Calculated properties

Calculations on ordered TlPbCuGe0.5Si0.5O4 in P2_1, #4 with r²SCAN+U yield a formation energy of -1.53 eV/atom.
Calculations on AsO12Sb3Tl2 in P312, #149 with r²SCAN+rVV10 yield a spin polarisation of the current, negative for the minority spin of 0.00 %, a root-mean-square Fermi velocity of 3.56 10⁵ m/s, a lowest plasma frequency of any direction of 2.25 eV, a resistivity times mean free path of 29.4 10⁻¹⁶ Ω m², a resistivity times mean free path, along the best axis of 21.6 10⁻¹⁶ Ω m² and a resistivity times mean free path, along the worst axis of 35.8 10⁻¹⁶ Ω m².
Calculations on RhTc in Pmma, #51 (spin-orbit: if heavy) with anisotropic Eliashberg theory in r²SCAN yield a superconducting temperature by anisotropic Eliashberg theory in r2SCAN, with any correction for spin-orbit coupling of 0.2 K.
With r²SCAN+U, we obtain for O10P2SrV2 in Fdd2, #43 a volume of 11.5 Å³/atom. Experiment gives it a volume of 11.50 Å³/atom (293 K, diffraction).